Simulation summary

Tl₂Cr₂PbO₈ [R-3m, #166], Ge_{Cr} center, 1 in 4; DFT-HSE06; computed max. energy gap near EF: 2.255 eV; computed ε(lowest unoccupied) − ε(highest occupied): 2.255 eV
WTe₂, S_{Te} center in a sheet, 1 in 24; DFT-HSE06; computed max. energy gap near EF: 1.538 eV; computed ε(lowest unoccupied) − ε(highest occupied): 1.538 eV
beta-MgMoO₄ [C2/m, #12], Cd_{Mg} center (site 2 of 2), 1 in 8; DFT-HSE06; computed max. energy gap near EF: 5.350 eV; computed ε(lowest unoccupied) − ε(highest occupied): 5.350 eV [experiment: undoped MgMoO4 (C2/m): band gap 4.97 eV (single crystal, optical absorption edge)]
monoclinic AgCNS; DFT-r2SCAN (remark: doubtful: it relaxed to a cell whose proportions differ from the given one's by over 8%); computed max. energy gap near EF: 2.698 eV; computed ε(lowest unoccupied) − ε(highest occupied): 2.698 eV [experiment: AgCNS (C2/c): band gap 3.4 eV (powder, nanostructure, diffuse reflectance)]
m-HfO₂, Br_{O} center (3-fold site), 1 in 16; r2SCANh; computed max. energy gap near EF: 3.493 eV; computed ε(lowest unoccupied) − ε(highest occupied): 1.172 eV; total spin moment ms of the cell: 1 μ_B; maximum site-projected spin moment: 0.196 μ_B [experiment: undoped HfO2 (P21/c): band gap 5.9 eV]
YTaN₂O [Pmc2₁, #26], Lu_{Y} center (next to 6 N and 2 O), 1 in 8; HLE16; computed max. energy gap near EF: 1.466 eV; computed ε(lowest unoccupied) − ε(highest occupied): 1.466 eV [experiment: undoped YTaN2O (alloy, Pnma): band gap 2.1 eV (diffuse reflectance)]
Rb2MnBr4 [I4/mmm], Cs substituting for Rb, 1 in 8; M05; computed max. energy gap near EF: 5.635 eV; computed ε(lowest unoccupied) − ε(highest occupied): 5.635 eV; total spin moment ms of the cell: 0.000 μ_B; maximum site-projected spin moment: 4.556 μ_B
Mg₃CdZn₄O₈ [P3m1, #156], V_{Mg}[0] center (site 1 of 3), 48-atom cell; DFT-r2SCAN (remark: doubtful: the moment doesn't fit the electron count, so bands are partly filled on this k-mesh); computed max. energy gap near EF: 1.559 eV; computed ε(lowest unoccupied) − ε(highest occupied): 0.000 eV
LiCu₂TaSe₄ [P-42m, #111], W_{Ta} center, 1 in 4; SCAN; computed max. energy gap near EF: 1.045 eV; computed ε(lowest unoccupied) − ε(highest occupied): 0.193 eV
MgZn₇S₇Te [P1, #1], In_{Zn} center (site 3 of 7), 1 in 14; DFT-HSE06; computed max. energy gap near EF: 1.514 eV; computed ε(lowest unoccupied) − ε(highest occupied): 0.000 eV
Mg4P6N12S [I-43m], Ag substituting for Mg, 25% Ag; DFT (LDA); computed max. energy gap near EF: 4.081 eV; computed ε(lowest unoccupied) − ε(highest occupied): 0.000 eV
ZnO₂ [Pa-3, #205], Pd_{Zn} center, 1 in 16; DD-r2SCANH; computed max. energy gap near EF: 4.703 eV; computed ε(lowest unoccupied) − ε(highest occupied): 4.703 eV; total spin moment ms of the cell: 2 μ_B; maximum site-projected spin moment: 1.439 μ_B [experiment: ZnO2 (Pa-3): band gap 4.5 eV (nanostructure, optical measurement)]
cinnabar-type HgO, Co_{Hg} center, 16.7% Co; SOGGA11-X; computed max. energy gap near EF: 3.824 eV; computed ε(lowest unoccupied) − ε(highest occupied): 3.824 eV; total spin moment ms of the cell: 3 μ_B; maximum site-projected spin moment: 2.730 μ_B [experiment: undoped HgO (montroydite, Pnma): band gap 1.9 eV]
La₂S₂Po [P-3m1, #164], Bi_{Po} center, 1 in 6; TASK; computed max. energy gap near EF: 1.973 eV; computed ε(lowest unoccupied) − ε(highest occupied): 0.000 eV
Ga8As5SeSb2 [P1], close pair; DFT-HSE06; computed max. energy gap near EF: 0.548 eV; computed ε(lowest unoccupied) − ε(highest occupied): 0.000 eV
La5AgSe8 [I-4]; DFT-PBEsol; computed max. energy gap near EF: 1.278 eV; computed ε(lowest unoccupied) − ε(highest occupied): 1.278 eV
wolframite-type ScTaO₄, Gd_{Sc} center, 1 in 4; HLE17; computed max. energy gap near EF: 3.012 eV; computed ε(lowest unoccupied) − ε(highest occupied): 3.012 eV
CdHg4Zn3S8 [P3m1]; DFT-HSE06; computed max. energy gap near EF: 1.066 eV; computed ε(lowest unoccupied) − ε(highest occupied): 1.066 eV
La₂MoO₆ [P2₁/c, #14], Cr_{Mo} center, 1 in 4; DFT-HSE06 (remark: doubtful); computed max. energy gap near EF: 2.369 eV [experiment: undoped La2MoO6 (I-42m): band gap 3.65 eV (powder, absorption edge from reflection spectrum)]
palmierite-type Ba₃Nb₂O₈; DD-r2SCANH+SOC; computed max. energy gap near EF: 7.526 eV; computed ε(lowest unoccupied) − ε(highest occupied): 7.526 eV
MgHgI2 [P63/mmc], Cl substituting for I, 25% Cl; DFT-PBEsol; computed max. energy gap near EF: 2.603 eV; computed ε(lowest unoccupied) − ε(highest occupied): 2.603 eV
Ag2TeS2Se [Cc]; B1WC; computed max. energy gap near EF: 2.186 eV; computed ε(lowest unoccupied) − ε(highest occupied): 2.186 eV
In₃GaAl₂Sb₆ [Pmm2, #25], Ge_{Sb} center (site 3 of 4), 1 in 24; DFT-HSE06; computed max. energy gap near EF: 0.811 eV; computed ε(lowest unoccupied) − ε(highest occupied): 0.000 eV
SnCl₂ [C2/m, #12], V_{Cl}[0] center (site 1 of 3), 27-atom cell; r2SCAN+rVV10; computed max. energy gap near EF: 1.071 eV; computed ε(lowest unoccupied) − ε(highest occupied): 0.438 eV [experiment: undoped SnCl2 (Pnma): band gap 3.9 eV]